First-principles data

ZrTi₂Nb₆(001) (C2/m), 14.0 Å film by HSE06 => computed electronic band gap 0.00 eV
LaRhSn₃ (I4mm) by HSE06 => computed electronic band gap 0.00 eV
PtAu₃, (112̄0) slab, about 7 Å thick ({110} on the underlying cubic axes), with Pd for the outermost Au by HSE06 => computed electronic band gap 0.00 eV
TlCl (Fm-3m), (001) surface, 12.7 Å film by evGW0@r2SCAN => computed electronic band gap 5.40 eV; vs experiment: bulk TlCl (Pm-3m): band gap = 3.2 eV (single crystal, luminescence excitation spectra)
Co6Ga5Al (Cmmm), (010) surface, 6.0 Å film by N12 => computed electronic band gap 0.00 eV
Rh3Cu7 (C2/m), (110) surface, 14.1 Å film by HSE06 => computed electronic band gap 0.00 eV
UMn₄P₂(100) (P4₂/mnm), 10.4 Å film by HISS (remark: doubtful) => computed electronic band gap 0.00 eV
Zr₄V₈W₄CN₇ (Fmm2) by HSE06 => computed electronic band gap 0.00 eV
Pt5NiGe3 (Amm2), (010) surface, 11.5 Å film by HSE06 => computed electronic band gap 0.00 eV
Al₄N₂PAs(112̄0) (P3m1), 8.8 Å film by HSE06 => computed electronic band gap 1.84 eV
NbCo₂Ni(0001) (R3̄m), 18.5 Å film by vdW-DF2 => computed electronic band gap 0.00 eV
Ba₃Pd₃Cu, (001) slab, about 15 Å thick (on the ordered crystal's own axes), with Pt for the outermost Pd by PBEsol => computed electronic band gap 0.00 eV
Ti₂TaMn (P4/mmm) by HSE06 => computed electronic band gap 0.00 eV
Ba₄Sr₃CaTe₈ (R3̄m) by vdW-DF => computed electronic band gap 2.08 eV
HgIn₄P₄S(112̄0) (R3m), 6.2 Å film by HSE06 => computed electronic band gap 1.47 eV
BeZnS₂, (010) slab, about 12 Å thick ({10-10} on the underlying hexagonal axes), with Te for the outermost S by HSEsol => computed electronic band gap 2.12 eV
Ca5PdAu4, (110) film, about 8 Å thick by HSEsol => computed electronic band gap 0.00 eV
ScPd(001) (Cmcm), 8.9 Å film by HSEsol => computed electronic band gap 0.00 eV; vs experiment: bulk ScPd (CsCl type, Pm-3m): band gap = 0 eV (a metal, no gap)
ScHfRuCo (F-43m), (110) surface, 6.7 Å film by HSE06 => computed electronic band gap 0.00 eV
CsRbHg₃Sn₂S₈ (P1) by HISS+SOC => computed electronic band gap 3.24 eV
In₂TeS(110) (Pmn2₁), 15.6 Å film by HSE06 (remark: doubtful) => computed electronic band gap 1.31 eV
MoCo₂(101̄0) (P6₃/mmc), 8.0 Å film by MS1 => computed electronic band gap 0.00 eV
Yb₃Co (Pnma) by r2SCAN+rVV10 => computed electronic band gap 0.00 eV
In₂Ga₂ZnCuO₈ (Pm) by HSE12 => computed electronic band gap 2.53 eV
RhPt₂Al₄(0001) (R3̄m), 13.7 Å film by HSE06 => computed electronic band gap 0.00 eV
TiTa₂Mo₆ (P3̄1m) by HSE06 => computed electronic band gap 0.00 eV
Cs2NaMnH6 (P-3m1), (11-20) surface, 6.2 Å film by HSE06 => computed electronic band gap 1.66 eV
Li₄ZnCdGe₂S₈ (Amm2) by r2SCANh => computed electronic band gap 3.32 eV
Cd₅S₂SeTe₂(010) (Cm), 8.7 Å film by HISS+SOC => computed electronic band gap 2.50 eV
Si₂S₃ (R3̄) by HSE06 => computed electronic band gap 1.17 eV
TiBi₂ (I4/mcm) by PBEsol+DMFT => computed electronic band gap 0.00 eV
TiWO₃(100) (C2/m), 20.8 Å film by HSE06 => computed electronic band gap 0.00 eV